{"formula": "Ba4TiN4", "sg": "P-1", "case": "neutral N vacancy", "xc": "r2SCAN meta-GGA", "total magnetic moment difference (cell with one vacancy minus perfect cell) [μ_B]": 0.00}
{"formula": "Cu10Hg3Zn2Sn5S20", "sg": "C2", "case": "(11-4) surface", "xc": "r2SCAN meta-GGA", "remark": "may be polar", "surface formation energy [J m⁻²]": 0.5}
{"formula": "Th₂CN(101̄4) slab", "sg": "R3̄m", "xc": "r2SCAN meta-GGA", "surface formation energy [J m⁻²]": 1.0}
{"formula": "SiO₂", "sg": "Ibam", "case": "Ga incorporated on the Si sublattice (GaSi)", "xc": "the study of a defect (r2SCAN, along one configuration coordinate)", "defect luminescence FWHM at 300 K [eV]": 0.85, "total Huang-Rhys (HR) factor of the defect centre": 17.2}
{"formula": "fresnoite-type Tl₂V₃O₈", "xc": "r2SCAN+U", "volume per atom [A^3/atom]": 17}
{"formula": "Zr2Zn3Ga", "sg": "Fmmm", "case": "(102) surface", "xc": "r2SCAN meta-GGA", "electron work function [eV]": 4.1}
{"formula": "honeycomb Na₂IrO₃", "xc": "r2SCAN meta-GGA", "bulk modulus B0 [GPa]": 108, "lab value": "bulk modulus 100.6 GPa (single crystal, Murnaghan refit)"}
{"formula": "AgAsO3", "sg": "C2/c", "xc": "r2SCAN meta-GGA", "net magnetic moment μ [μB per atom]": 0.0}
{"formula": "SrMg9In3", "sg": "C2/m", "xc": "r2SCAN meta-GGA", "heat of formation [eV atom⁻¹]": -0.1}
{"formula": "Li₂AgF₄", "sg": "C2/c", "xc": "r2SCAN meta-GGA", "net magnetic moment μ [μB per atom]": 0.0}
{"formula": "HgRe₂O₈", "sg": "P3̄m1", "xc": "rev-vdW-DF2", "net magnetic moment μ [μB per atom]": 0.0}
{"formula": "Fe₂GeO₅", "sg": "P1̄", "xc": "r2SCANh", "calculated minimum direct band gap [eV]": 2.68, "volumetric mass density [g/cm³]": 5.02, "formation energy with respect to competing phases [meV/atom]": 37}